vacancy-ordered double perovskite cesium hexachloroplatinate (Fm-3m); r2SCAN+rVV10; atomic volume 28.9 A^3/atom [lab value: volume 29.35 Å³/atom (diffraction)]
Ti2SiC (P63/mmc); DFT (r2SCAN); mass density 4.38 g/cc; energy relative to the most stable decomposition products 34 meV/atom; crystal binding energy relative to isolated atoms 6.27 eV per atom; electronic DOS g(EF) 0.40 per eV per atom
Sc2B3H (Cmcm); DFT (r2SCAN); mass density 3.47 g/cc; energy relative to the most stable decomposition products 84 meV/atom; crystal binding energy relative to isolated atoms 5.61 eV per atom; electronic DOS g(EF) 0.22 per eV per atom
Ag3BiI6 (P312); hybrid DFT (HSE06); calculated smallest direct band-gap energy Eg,dir 2.82 eV; mass density 5.28 g/cc; energy relative to the most stable decomposition products 39 meV/atom
AuBSe2 (Ibam); r2SCAN+rVV10; E_form -0.12 eV per atom
TaOI2 (C2/m), temperature: 300; Boltzmann equation in PET-MAD, on a structure that the potential relaxed and DFT didn't; MLIP-BTE ⟨κ_lat⟩ at 300 K 10.24 W/m-K; highest principal lattice thermal conductivity at 300 K from the Peierls–Boltzmann equation with a machine-learned force field 18.42 W/m-K; κL along the lowest-κ direction at 300 K (MLIP, BTE) 0.53 W/m-K; κL anisotropy (max/min) at 300 K from the phonon BTE with an ML potential 34.95; mean phonon thermal conductivity κph at 300 K for isotopically pure material (Boltzmann transport, machine-learned force field) 10.24 W/m-K; mean frequency-normalised phonon linewidth at 300 K from MLIP-based Boltzmann transport 1.4 %
SrCd2O3 (R3m); DFT (r2SCAN); mass density 5.93 g/cc; energy relative to the most stable decomposition products 95 meV/atom; crystal binding energy relative to isolated atoms 3.82 eV per atom
PbHgSiS4 (I-4); hybrid DFT (HSE06); calculated bandgap 2.33 eV
Na2SrZn (P4mm); DFT-PBEsol; logarithmically averaged phonon energy ħω_log 7.3 meV; electron–phonon coupling constant times mean square phonon energy 22 meV²
TiFe (Pm-3m); DFT (r2SCAN); ⟨σ_abs⟩/V over the 700–1350 nm band for a small sphere in H₂O 2.4 μm² per μm³; ⟨σ_abs⟩/V over the 400–700 nm band for a small sphere in H₂O 6.3 μm² per μm³
AgAuI2Cl2 (C2/c); r2SCAN+D4; atomic volume 30.2 A^3/atom
RbNa2Ag3P2 (R-3m), temperature: 300; Boltzmann equation in PET-MAD (on a structure that the potential relaxed and DFT didn't); MLIP-BTE ⟨κ_lat⟩ at 300 K 0.80 W/m-K; highest principal lattice thermal conductivity at 300 K from the Peierls–Boltzmann equation with a machine-learned force field 0.80 W/m-K; κL along the lowest-κ direction at 300 K (MLIP, BTE) 0.80 W/m-K; κL anisotropy (max/min) at 300 K from the phonon BTE with an ML potential 1.05; mean phonon thermal conductivity κph at 300 K for isotopically pure material (Boltzmann transport, machine-learned force field) 0.80 W/m-K; mean frequency-normalised phonon linewidth at 300 K from MLIP-based Boltzmann transport 4.7 %
RbAuTe (Pmma); G0W0 with spin-orbit coupling; calculated bandgap 1.83 eV
MgSb2I2 (R-3m); r2SCAN+rVV10; E_form -0.69 eV per atom
HgSn4Se4 (I-42m); DFT (r2SCAN); mass density 5.26 g/cc; energy relative to the most stable decomposition products 73 meV/atom; crystal binding energy relative to isolated atoms 2.96 eV per atom
Lu2RuHg (P4/mmm); PBEsol with the coupling to phonons; γ 6.88 mJ/(mol K²)
Na2HgSnS4 (I-4); r2SCAN+rVV10; largest Brillouin scattering figure of merit n⁷p²/ρv 310.6 10⁻⁹ m² s/kg; pressure coefficient of the mean refractive index 31.43 10⁻³ per GPa; maximum acousto-optic figure of merit M2 for longitudinal waves 23.4 10⁻¹⁵ s³/kg
CsBeBr3 (P63/mmc); r2SCAN+rVV10; mass density 3.90 g/cc; energy relative to the most stable decomposition products 36 meV/atom; crystal binding energy relative to isolated atoms 3.36 eV per atom
KBaVO4 (Pnma); DFT (r2SCAN); total magnetic moment per atom 0.00 Bohr magnetons per atom
defect chalcopyrite mercury gallium selenide (I-4); DD-r2SCANH with spin-orbit coupling; calculated bandgap 1.97 eV [lab value: band gap 1.95 eV]
Co2ZrIn (Fm-3m); DFT (r2SCAN); atomic volume 15.6 A^3/atom
TlPSe2S (Immm); DFT (r2SCAN); total magnetic moment per atom 0.00 Bohr magnetons per atom
PtI2 (P21/c), temperature: 300, doping: 18; r2SCAN's bands with HSE06's correction to the gap (without spin-orbit coupling); calculated energy gap Eg of the underlying band structure (overlap taken as negative) 1.54 eV
FePS (P21/c), temperature: 300; Boltzmann equation in PET-MAD, on a structure that the potential relaxed and DFT didn't; relative coherence contribution to the lattice thermal conductivity at 300 K (BTE, machine-learned potential) 0.0 %; 4ph share of the total scattering rate of heat-carrying phonons at 300 K (phonon BTE with an ML potential) 6 %; mean free path above which phonons carry half of the heat at 300 K (Boltzmann transport, machine-learned potential) 77.3 nm